Calculated properties

Crystal; Symmetry; Case; experimental value; Theory; Remark; Atomic volume [Å³/atom]
scandium aluminum oxide ScAlO3; C2/c; at 8 GPa; ScAlO3 (Pnma) at ambient pressure: volume = 9.30 Å³/atom (283 K, diffraction); r²SCAN; -; 9.1
niobium tungsten molybdenum silicide NbWMoSi6; Fmm2; +0.8% biaxial strain in the (001) plane; -; PET-MAD-S 1.6 (machine-learned potential); -; 13.9
Nb2BAs; P63/mmc; -; -; MACE-MPA-0 (machine-learned potential); -; 14.8
copper zinc oxide Cu5ZnO6; Amm2; -; -; MACE-MPA-0 (machine-learned potential); -; 11.2
KScHf2O6; P4/mmm; -; -; GGA-PBE; -; 13.5
AgIn2Sn2 intermetallic; I4mm; -0.75% biaxial strain in the (001) plane; -; r²SCAN; doubtful: this method may have relaxed the cell to another structure than the given one; 24.8
HfWO4; P21; +3% biaxial strain in the (001) plane; -; GGA-PBE; -; 11.4
In4O4SeS; P-6m2; -1% biaxial strain in the (0001) plane; -; AM05; -; 15.4
TiNb4C2N3; R-3m; -; -; PET-MAD-S 1.6 (machine-learned potential); -; 10.8
TaTiRu2 intermetallic; P4/mmm; -; -; LDA; -; 14.5
AlIn; P4/mmm; +4.5% uniaxial strain along [001]; -; GGA-PBE; -; 22.4
nickel iridium germanide NiIrGe; P4/nmm; -; -; SevenNet-l3i5 (machine-learned potential); -; 13.5
Cu3Au-type Pt3In; -; -; volume = 15.86 Å³/atom (diffraction); LDA; -; 15.5
InAsO4; P3121; -; -; CHGNet 0.3.0+D3(BJ) (machine-learned potential); -; 13.8
GaBAs2; P-4m2; -; -; revPBE; -; 18.9
CuIn3; Immm; -; -; MACE-MPA-0 (machine-learned potential); -; 23.2